Compound; Space group; System; Theory; Remark; Result; experimental value
tetragonal Nb-Zn-Sn compound Nb14ZnSn; P4/mmm; W_Nb (site 1 of 5), 1 out of 28; DFT (PBEsol); -; D(E) averaged from about 0.4 eV below to about 0.4 eV above E_F 1.015 states/eV per atom; -
Pt9AgCu2; P4/mmm; Pb substituting for Ag, 1 in 4; DFT (r2SCAN); -; D(E) averaged from about 0.4 eV below to about 0.4 eV above E_F 0.804 states/eV per atom; -
hexagonal zirconium palladium telluride (Zr6PdTe2); P-62m; -; DFT (r2SCAN); -; "unit cell dimension a 7.774 Å; cell parameter along the c axis 3.765 Å; theoretical density 7.661 g/cm^3; average nearest-neighbor distance ⟨d_NN⟩ 2.863 Å; minimum distance between any two atoms 2.695 Å"; -
orthorhombic barium ruthenium oxide (Ba4Ru3O10); Cmce; P_O (site 1 of 4), 1 out of 20; hybrid DFT (HSE06); -; "net spin magnetic moment per cell 5 μ_B; highest spin moment of any atom 1.197 μ_B"; -
La3NiCu3; P-1; Fe substituting for Cu (next to 2 Cu), 1 in 12; DFT (PBEsol); -; D(E) averaged from about 0.4 eV below to about 0.4 eV above E_F 0.784 states/eV per atom; -
rhombohedral Sr-Mg-Y-Au compound SrMg2YAu4; R-3m; -; OFR2; -; D(E) averaged from about 0.4 eV below to about 0.4 eV above E_F 0.512 states/eV per atom; -
trigonal Ta2Mo2Se5Te3; P3m1; neutral Ta_Mo (next to 6 Se), 36-atom supercell; DFT (r2SCAN); -; "D(E) averaged from about 0.4 eV below to about 0.4 eV above E_F 0.373 states/eV per atom; spin polarization near the Fermi level -1.54 %; highest spin moment of any atom 0.418 μ_B"; -
monoclinic lanthanum antimonide (LaSb2); P21/c; -; DFT (PBEsol); -; minimum distance between any two atoms 2.906 Å; -
tetragonal Nb-Mo compound NbMo4(100) surface; I4/m; 7.1 Å slab; r²SCAN+rVV10; -; specific surface energy 3.6 J/m2; -
tetragonal beryllium mercury sulfide (BeHgS2); I-42d; -; hybrid DFT (HSE06); -; "unit cell dimension a 5.463 Å; cell parameter along the c axis 10.27 Å; theoretical density 5.936 g/cm^3; average nearest-neighbor distance ⟨d_NN⟩ 2.230 Å; minimum distance between any two atoms 2.122 Å"; -
rhombohedral In3Se2S2; R3m; P_S (site 1 of 2), 1 out of 8; SG4; -; D(E) averaged from about 0.4 eV below to about 0.4 eV above E_F 0.205 states/eV per atom; -
AlN; F-43m; Co substituting for Al, 1 in 27; r²SCAN+rVV10; -; "net spin magnetic moment per cell 4 μ_B; highest spin moment of any atom 2.715 μ_B"; -
Pb2MoO5; C2/m; W substituting for Mo, 25% W; hybrid DFT (HSE06); -; "calculated widest band gap in the vicinity of the Fermi level 4.099 eV; calculated highest occupied to lowest unoccupied eigenvalue gap 4.099 eV"; undoped Pb2MoO5 (C2/m): band gap = 4.25 eV (single crystal, optical absorption edge)
triclinic Y-Ag-Bi compound YAg9Bi2; P-1; neutral V_Ag (site 3 of 3), 36-site supercell, all Δμ = 0 relative to the elemental phases; r²SCAN+SOC; doubtful: it includes the strain energy of another functional's geometry; energy of formation 0.5 eV; -
CaRuCuSi2; -; (100) film, about 8 Å thick, with Mg for the outermost Ca; DFT (r2SCAN); -; vacuum work function 4.5 eV; -
Ta2Ti6Si5Ge3; Pm; Zr substituting for Ta (next to 3 Ge, 5 Si, 2 Ta and 2 Ti), 1 in 4; DFT (r2SCAN); -; D(E) averaged from about 0.4 eV below to about 0.4 eV above E_F 0.528 states/eV per atom; -
Sr2Ir2GaSi; P4mm; neutral Ir vacancy, 24-atom cell; hybrid DFT (HSE06); -; D(E) averaged from about 0.4 eV below to about 0.4 eV above E_F 0.416 states/eV per atom; -
tetragonal Cs2GeCl5Br(100) surface; I4mm; 3.7 Å slab; HISS; -; ionisation energy 7.8 eV; -
LiVSi2O6 pyroxene(001) surface; -; 4.9 Å slab; DFT (PBEsol); doubtful: the gap is so narrow that the bands may be crossed or inverted; calculated VBM–CBM gap 0.1 eV; -
orthorhombic In4AlP4Sb(100) surface; Imm2; 8.4 Å slab; hybrid DFT (HSE06); -; ionisation energy 5.0 eV; -
monoclinic Sr-Cu-Ga compound Sr3Cu2Ga7(100) surface; C2/m; 13.7 Å slab; DFT (r2SCAN); doubtful; D(E) averaged from about 0.2 eV below to about 0.2 eV above E_F 0.360 states/eV per atom; -
TlPS3; Immm; (110) surface, 15.4 Å film; DFT (PBEsol); -; ionisation energy 5.7 eV; -
Al5P3AsSb; R3m; -; mTASK; -; conduction-band effective mass 0.33 m0; -
monoclinic Pt-Cu compound PtCu5(001) surface; P2/m; 12.5 Å slab; DFT (r2SCAN); -; D(E) averaged from about 0.2 eV below to about 0.2 eV above E_F 0.361 states/eV per atom; -
hexagonal Mg-Hf-Zr compound Mg3Hf3Zr(0001) surface; P63/m; 9.9 Å slab; hybrid DFT (HSE06); -; vacuum work function 4.1 eV; -
Fe13Ir3; P4/mmm; neutral Ir vacancy (site 2 of 3), 32-atom cell, Ir-rich; PET-OMat-S (machine-learned potential); -; energy of formation 2.3 eV; -
Ca-Cu-Al compound CaCu2Al; -; (11-20)-oriented film, ~10 Å thick, outermost Al replaced by Sn; rev-vdW-DF2; -; vacuum work function 4.2 eV; -
Hf2TaAu; P4/mmm; (110) surface, 7.1 Å film; DFT (PBEsol); -; D(E) averaged from about 0.2 eV below to about 0.2 eV above E_F 1.402 states/eV per atom; -
Sn2GeS2Se4; -; free-standing 2D crystal; r²SCAN+D3(BJ); -; ionisation energy 6.2 eV; -
Sb3Te2; R-3m; neutral Te vacancy, 65-atom cell; DFT (PBEsol); -; D(E) averaged from about 0.4 eV below to about 0.4 eV above E_F 0.485 states/eV per atom; -
monoclinic magnesium manganese fluoride (MgMnF4); C2/c; (001) face, 7.3 Å slab; HISS; -; electron affinity χ 2.3 eV; -
Cs2Ga2As2O; C2/m; -; DFT (PBEsol); -; ΔH_f -0.9 eV atom⁻¹; -